{"compound": "Ti4RhBi2", "space_group": "C2/c", "method": "HISS", "remark": "doubtful: the average over energy may be far from the value at the Fermi level itself, and can even change the other way", "N(E) within ~0.4 eV of EF [states/eV per atom]": 0.536}
{"compound": "Zr4AsN2S", "space_group": "P-6m2", "method": "DFT-HSE06", "remark": "doubtful: it includes the strain energy of another functional's geometry", "enthalpy of formation [eV per atom]": -1.63}
{"compound": "FrCoBr3", "space_group": "P63/mmc", "system": "neutral Co vacancy, 30-atom cell", "method": "DFT-r2SCAN", "net μ_spin per cell [Bohr magnetons]": 17, "maximum site-projected spin moment [Bohr magnetons]": 2.691}
{"compound": "Ba3Sc2WO9", "space_group": "P-3m1", "system": "neutral Sc interstitial, 30-atom cell, from the pure elements", "method": "DFT-PBEsol", "ΔEf [eV]": 3.13}
{"compound": "orthorhombic AGS(010) slab", "system": "11.9 Å film", "method": "HISS", "electron affinity (EA) [eV]": 3.80}
{"compound": "Ba5Au2Ga", "space_group": "Fmmm", "method": "DFT-PBEsol", "unit-cell parameter a [Å]": 12.30, "b-axis lattice constant [Å]": 12.30, "length of lattice vector c [Å]": 15.45}
{"compound": "Ti3TaMo8", "space_group": "Immm", "method": "DFT-r2SCAN", "theoretical electronic band gap [eV]": 0.00}
{"compound": "Sc10Ge3Te3", "space_group": "P-62m", "system": "neutral Sc vacancy (next to 2 Ge, 10 Sc and 3 Te), 32-atom cell, from the pure elements", "method": "vdW-DF3-opt2", "remark": "doubtful: it includes the strain energy of another functional's geometry", "ΔEf [eV]": 1.66}
{"compound": "AuHS", "space_group": "Aem2", "system": "two-dimensional crystal, 2 layers", "method": "DFT-r2SCAN", "valence band maximum below the vacuum level [eV]": 5.00}
{"compound": "Ta3Au2", "space_group": "I4/mmm", "method": "BEEF-vdW", "N(E) within ~0.4 eV of EF [states/eV per atom]": 0.599}
{"compound": "chalcopyrite CdSnP2", "space_group": "I-42d", "method": "DFT-r2SCAN", "unit-cell parameter a [Å]": 5.937, "length of lattice vector c [Å]": 11.59, "lab value": "a = 5.9, c = 11.513 Å (X-ray diffraction)"}
{"compound": "Sr3Nb4O12", "space_group": "Im-3", "system": "neutral Nb vacancy, 38-atom cell, from the pure elements", "method": "r²SCAN+SOC", "remark": "doubtful: it includes the strain energy of another functional's geometry", "ΔEf [eV]": 7.36}
{"compound": "CrAl4", "system": "(101)-cut slab, about 12 Å thick ({215} on the underlying tetragonal axes), with Au for the outermost Al", "method": "DFT-PBEsol", "work function [eV]": 4.61}
{"compound": "Ni3Au2In2", "space_group": "R-3m", "method": "DFT-PBEsol", "atomic volume [A^3/atom]": 15.4}
{"compound": "La3B2N4(100) slab", "space_group": "Immm", "system": "5.4 Å film", "method": "DFT-PBEsol", "remark": "doubtful: the cells may differ in a second way, such as a distortion that only some of them made, so their differences needn't come from the stated change", "work function [eV]": 3.03}
{"compound": "Hf2ZrNbS8", "space_group": "P3m1", "system": "S-site Cl (site 1 of 8), 1 in 32", "method": "rVV10", "substitution energy E_sub [eV]": -0.11}
{"compound": "Pb4SnTe5(110) slab", "space_group": "I4/mmm", "system": "9.6 Å film", "method": "DFT-PBEsol", "electron affinity (EA) [eV]": 3.79}
{"compound": "NaHS (sodium bisulfide)", "space_group": "R3m", "system": "(11-20) slab, 19.9 Å film", "method": "MVS", "valence band maximum below the vacuum level [eV]": 5.81}
{"compound": "stannite-type copper cadmium tin selenide", "system": "Se-site Si, 1 in 16", "method": "r²SCAN+D3(BJ)", "substitution energy E_sub [eV]": 2.51}
{"compound": "Ca2MgO3(11-20) slab", "space_group": "P-3m1", "system": "8.1 Å film", "method": "DFT-HSE06", "electron affinity (EA) [eV]": 1.26}
{"compound": "TaW3S2Se6", "space_group": "P3m1", "system": "N substituting for S (site 2 of 2), 1 in 6", "method": "r²SCAN+D3(BJ)", "unit-cell parameter a [Å]": 3.296, "length of lattice vector c [Å]": 25.61, "average distance from the impurity site to the 3 nearest atoms [Å]": 2.020, "per-atom volume change ΔV/V0 [%]": -0.737}
{"compound": "TiAl3 (titanium trialuminide)", "system": "(111)-cut slab, about 11 Å thick", "method": "DFT-r2SCAN", "work function [eV]": 4.47}
{"compound": "perovskite zinc metagermanate", "space_group": "Pnma", "system": "Zn-site As, 1 in 8", "method": "r²SCAN+D3(BJ)-ATM", "substitution energy E_sub [eV]": 4.33}
{"compound": "Y2CoZn(110) slab", "space_group": "P4/mmm", "system": "9.6 Å film", "method": "DFT (LDA)", "N(E) within ~0.2 eV of EF [states/eV per atom]": 0.840, "maximum site-projected spin moment [Bohr magnetons]": 0.000}
{"compound": "TiSi", "space_group": "Cmmm", "system": "(010) surface, 12.4 Å film", "method": "PET-OMat-S (machine-learned potential)", "surface energy γ [J m-2]": 1.03}
{"compound": "Pb2Ta15O32", "space_group": "R-3", "method": "LAK", "N(E) within ~0.4 eV of EF [states/eV per atom]": 0.152}
{"compound": "LaPtSb", "space_group": "P6_3mc", "system": "neutral Sb vacancy, 24-atom cell", "method": "optB88-vdW", "N(E) within ~0.4 eV of EF [states/eV per atom]": 0.335}
{"compound": "BeHg2Te3", "space_group": "P3m1", "system": "neutral Te vacancy (site 6 of 6), 36-atom cell, from the pure elements", "method": "DFT-HSE06", "remark": "doubtful: it includes the strain energy of another functional's geometry", "ΔEf [eV]": 1.17}
{"compound": "NbRu2RhAl2", "space_group": "P4mm", "system": "Ru-site Au (8-fold site), 1 in 8", "method": "DFT (LDA)", "remark": "doubtful: it includes the strain energy of another functional's geometry", "substitution energy E_sub [eV]": 0.22}
{"compound": "VMoC", "space_group": "P3m1", "method": "DFT-r2SCAN", "enthalpy of formation [eV per atom]": -0.39}
{"compound": "Ba2AuAg3Sn4", "space_group": "P-4m2", "system": "Au-site In, 1 in 4", "method": "DFT-HSE06", "substitution energy E_sub [eV]": 0.01}
{"compound": "In5P4As", "space_group": "C2/m", "method": "DFT-PBEsol", "N(E) within ~0.4 eV of EF [states/eV per atom]": 0.485}